Calculated properties

r²SCAN predicts that BaAuGe3 [I4mm] has an electrical resistivity at 300 K of 20.2 micro-ohm cm. r²SCAN predicts that AsCTa2 [P63/mmc] has an electrical resistivity at 300 K of 16.8 micro-ohm cm. r²SCAN predicts that SbTcZr [I4/mmm] has an electrical resistivity at 300 K of 51.2 micro-ohm cm. r²SCAN predicts that GeMgZn [F-43m] has an electrical resistivity at 300 K of 20.1 micro-ohm cm. r²SCAN predicts that CNScTi [R3m] has an electrical resistivity at 300 K of 42.7 micro-ohm cm. r²SCAN gives B4Li5Ti [R-3m] an electrical resistivity at 300 K of 11.0 micro-ohm cm. r²SCAN predicts that PbS2Ta [P63/mmc] has an electrical resistivity at 300 K of 20.7 micro-ohm cm. r²SCAN gives Au3Li [P63/mmc] an electrical resistivity at 300 K of 5.3 micro-ohm cm. r²SCAN predicts that As2Sc3Te [P-3m1] has an electrical resistivity at 300 K of 19.6 micro-ohm cm. GGA-PBEsol gives D022 Al3Hf [I4/mmm] an electrical resistivity at 300 K of 9.9 micro-ohm cm. r²SCAN predicts that hexagonal antiperovskite Ba3NNa has an electrical resistivity at 300 K of 38.0 micro-ohm cm. As measured, it has a resistivity of 240 μΩ cm (293 K, ideal resistivity). r²SCAN predicts that HLiPd [P4/mmm] has an electrical resistivity at 300 K of 3.8 micro-ohm cm. r²SCAN gives HoCd [Pm-3m] an electrical resistivity at 300 K of 29.2 micro-ohm cm. r²SCAN predicts that CO2Ti6 [P-31m] has an electrical resistivity at 300 K of 120.5 micro-ohm cm. GGA-PBEsol gives Ag2Y [I4/mmm] an electrical resistivity at 300 K of 10.6 micro-ohm cm. r²SCAN gives MgPtTe [F-43m] an electrical resistivity at 300 K of 42.5 micro-ohm cm. r²SCAN gives Ca2Pt3 [Immm] an electrical resistivity at 300 K of 13.1 micro-ohm cm. GGA-PBEsol gives GeMgRu [I4mm] an electrical resistivity at 300 K of 40.0 micro-ohm cm. r²SCAN gives BeRuSc2 [P4/mmm] an electrical resistivity at 300 K of 17.1 micro-ohm cm. r²SCAN predicts that CaCu4In [F-43m] has an electrical resistivity at 300 K of 14.5 micro-ohm cm. GGA-PBEsol predicts that Au4SnSb3 [Imm2] has an electrical resistivity at 300 K of 24.2 micro-ohm cm. r²SCAN gives Li2PdPt [P-6m2] an electrical resistivity at 300 K of 3.9 micro-ohm cm. GGA-PBEsol gives AsAuBaLiSb [P4/nmm] an electrical resistivity at 300 K of 31.8 micro-ohm cm. r²SCAN predicts that RbSb2Zn2 [I4/mmm] has an electrical resistivity at 300 K of 35.5 micro-ohm cm.